Formula	Space group	System	Theory	Remark	Result	experiment
NpP	Fm-3m	-	PBEsol	-	net moment 1.75 μB per atom	-
FeIr8	I4/mmm	under biaxial strain of +1% in the (001) plane	PBEsol	-	density of states within about 0.2 eV of the Fermi level 0.949 states/eV per atom; spin polarisation near the Fermi level 10.04 %; largest spin moment on one atom 2.155 μB; energy relative to the unstrained cell 5.260 meV/atom; mean in-plane stress, positive in tension 5.944 GPa	-
SrFeBi2O6	R3	under uniaxial strain of +3% in the [0001] direction	r2SCAN	-	mean transverse strain -0.816 %	-
LaPt5As	P4/mmm	-	HSE06	-	density of states within about 0.2 eV of the Fermi level 0.299 states/eV per atom	-
Sr4AuIn3	Pmm2	-	SevenNet-0 (machine-learned potential)	-	lowest optical phonon at the zone centre (negative if imaginary) 25.32 cm⁻¹	-
Al4As3Sb	R3m	under uniaxial strain of -1% in the [0001] direction	HSE06	-	calculated smallest direct gap 1.525 eV; hole mass (harmonic mean over directions) 0.273 m_e; energy relative to the unstrained cell 0.986 meV/atom; uniaxial stress, positive in tension -1.246 GPa	-
Ba6CdBiSb	P-6	-	TASK	-	density of states within about 0.2 eV of the Fermi level 0.294 states/eV per atom	-
BaZnPbGa2	Imm2	-	r2SCAN+SOC	-	volume 25.0 Å³ per atom	-
SrSiF6 (strontium hexafluorosilicate)	R-3	-	PBEsol	-	calculated band gap 7.45 eV	-
Ag5Zn2	P-1	-	PBEsol	-	density of states within about 0.2 eV of the Fermi level 0.266 states/eV per atom	-
PtS2O6F2	P-3	-	r2SCAN+rVV10	-	volume 13.4 Å³ per atom	-
Ba3SrNb2O9	P-3m1	-	PBEsol	-	volume 15.5 Å³ per atom	Ba3SrNb2O9 (P63/mmc): volume = 16.33 Å³/atom (diffraction)
C4H10Cl2N10Zn	C2/c	under biaxial strain of +3.6% in the (001) plane	HSE06+D3	-	volume 11.6 Å³ per atom	unstrained C4H10Cl2N10Zn (C2/c): volume = 11.06 Å³/atom (120 K, diffraction)
La2Pd4GaAl3	P-4m2	-	MS-PBEl	-	density of states within about 0.2 eV of the Fermi level 0.680 states/eV per atom	-
ε-Cu3Sn	Pmmn	+2.4% uniaxial strain along [010], other dimensions held	PBEsol	-	density of states within about 0.2 eV of the Fermi level 0.267 states/eV per atom; energy relative to the unstrained cell 3.577 meV/atom; uniaxial stress, positive in tension 3.756 GPa	-
YSc2S3	P-3m1	-	PBEsol	-	density of states within about 0.2 eV of the Fermi level 0.476 states/eV per atom; shear modulus (Hill average) 55.80 GPa; Young's modulus (Hill average) 142.7 GPa; elastic constant C11 177.9 GPa; elastic constant C12 55.87 GPa; elastic constant C13 87.58 GPa	-
C28H14Cl2N4	P-1	under biaxial strain of +0.75% in the (001) plane	r2SCAN+D3(BJ)	doubtful: the gap is so narrow that the bands may be crossed or inverted	calculated smallest direct gap 0.154 eV	-
SnSSe	P63mc	-	rev-vdW-DF2	-	calculated smallest direct gap 0.820 eV	-
Sc8BiSbTe6	Fmm2	under uniaxial strain of +1% in the [010] direction	HSE06	-	density of states within about 0.4 eV of the Fermi level 0.454 states/eV per atom	-
Pb3Sb2O8	C2/m	-	TM	-	mean electron mass 0.41 electron masses	-
L11 PtCu	R-3m	-	PBEsol	-	elastic constant C13 144.5 GPa; elastic constant C33 362.3 GPa; elastic constant C44 62.15 GPa; Poisson's ratio (Hill average) 0.328; longitudinal speed of sound in a polycrystal 4.676 km/s; transverse speed of sound in a polycrystal 2.367 km/s	-
TiVS2	P-3m1	-	MACE-MPA-0 (machine-learned potential)	-	volume 14.2 Å³ per atom	-
WSeTe	P3m1	-	rev-vdW-DF2	-	density of states within about 0.2 eV of the Fermi level 0.361 states/eV per atom	-
ScAl3N4	P-43m	-	PBEsol	-	onset of strong absorption (10 per μm) 4.037 eV; reflectance at 589 nm 18.30 %; refractive index at 589 nm 2.495; extinction coefficient at 589 nm 0.000; refractive index at 193 nm 2.010; extinction coefficient at 193 nm 1.695	-
RhNiCu3Al5	P4mm	-	HSE06	-	lowest optical phonon at the zone centre (negative if imaginary) 79.08 cm⁻¹	-
Mg2Ti2Ir2InAl	P-4m2	-	LAK	-	hole mass (harmonic mean over directions) 0.652 m_e; median energy of the optical transitions 2.845 eV	-
CsV2S2O	P4/mmm	-	MACE-MPA-0 (machine-learned potential)	-	bulk modulus 34 GPa	-
Mg2ZnAl	P63/mmc	-	PBEsol	-	density of states within about 0.2 eV of the Fermi level 0.336 states/eV per atom	-
TiMo3Se7Te	P3m1	-	SevenNet-l3i5 (machine-learned potential)	doubtful: it includes the strain energy of another functional's geometry	energy of formation -0.71 eV per atom	-
Mg4SSeTe2	P-4m2	-	SevenNet-l3i5 (machine-learned potential)	-	volume 29.4 Å³ per atom	-
Ni2Mo2AgCu3	P4mm	on the lattice of Ti2Mo2AgCu3	LDA	-	density of states within about 0.2 eV of the Fermi level 1.081 states/eV per atom	-
RuNb3C2N2	P3m1	-	HSE12+SOC	-	density of states within about 0.2 eV of the Fermi level 0.287 states/eV per atom	-